When monoclinic gadolinium calcium oxoborate (Ca4GdO(BO3)3) [Cm] is calculated with LDA, the theoretical least direct gap is 3.64 eV.
When gamma-trisilicon tetranitride [Fd-3m] (on the r2SCAN structure) is calculated with QSGW, the theoretical least direct gap is 6.39 eV. Experiment gives Si3N4 (Fd-3m) a band gap of 5.05 eV (γ, spinel).
When tetragonal Nd4InSbS9 [P43212] (on the r2SCAN structure) is calculated with CAM-B3LYP (remark: 4f levels left out), the theoretical least direct gap is 5.90 eV.
We ran HSE06+D3 on InSb2S4Cl [C2/m] and found that its theoretical least direct gap is 2.22 eV. In experiments on it, the band gap is 1.8 eV (UV-vis diffuse reflectance).
We ran HSE06 with spin-orbit coupling on orthorhombic La3LuSe6 [Pnnm] (on the r2SCAN+rVV10 structure) and found that its theoretical least direct gap is 0.92 eV. When it is measured, the band gap is 1.26 eV (powder, diffuse reflectance).
We ran TASK on monoclinic Bi7O5F11 [C2] (on the r2SCAN structure) and found that its theoretical least direct gap is 5.65 eV. In the lab, Bi7O5F11 (C2) shows a band gap of 4.05 eV (UV-vis diffuse reflectance).
When hexagonal phosphorus(V) oxide is calculated with HSE06+D3, the theoretical least direct gap is 7.85 eV.
We ran mBJ on Rb2In2(Te4O10)(TeO3)2 [P-1] (on the r2SCAN structure) and found that its theoretical least direct gap is 4.09 eV.